Compound & Symmetry & expt. & Theory & Theoretical electronic band gap [eV] \\
\hline
scheelite LuVO4 & - & LuVO4 (I41/amd): optical gap = 3.76 eV (at an unstated temperature, by optical absorption, on a single crystal) & WC & 2.68 \\
monoclinic CaPbHgO2Cl2 & Cm, No. 8 & - & SCAN & 3.07 \\